Calculated properties

[r²SCAN] tetragonal ordered GaP0.5As0.25Sb0.25 (I-42m, #121): volume = 22.8 A^3/atom
[MS2] TiNb (Pm-3m): volume = 17.2 A^3/atom
[r²SCAN] tetragonal Nb4C3 (I4/mmm, #139): volume = 12.7 A^3/atom
[LDA] rhombohedral ordered Ge0.5Si0.5C (R3m, #160), at 10 GPa: volume = 10.9 A^3/atom
[HSE] MnO2 (Pnnm), at 4.5 GPa (remark: doubtful): volume = 9.0 A^3/atom [experiment: MnO2 (P42/mnm) at ambient pressure: volume = 9.26 Å³/atom (diffraction)]
[MACE-MPA-0 (machine-learned potential)] rhombohedral Ga2O3 (R3m, #160): volume = 10.6 A^3/atom [experiment: Ga2O3 (C2/m): volume = 10.44 Å³/atom (273 K, diffraction)]
[r²SCAN] NbCo2B2 (Fmmm): volume = 9.5 A^3/atom
[HISS] trigonal ordered In2.5Al0.5N2As (P3m1, #156): volume = 17.8 A^3/atom